| Formula | Symmetry | Theory | Atomic volume [Å³ per atom] | observed |
|---|---|---|---|---|
| Ba2HFBr2 | P-4m2 | PET-MAD-S 1.6+D3(BJ) (machine-learned potential) | 25.0 | - |
| rock-salt YSb | Fm-3m | vdW-DF2 | 32.2 | volume 29.28 Å³/atom (diffraction) |
| K3H2Br | P-3m1 | rSCAN | 27.2 | - |
| Hf2WSi6 | C222 | SevenNet-0 (machine-learned potential) | 15.1 | - |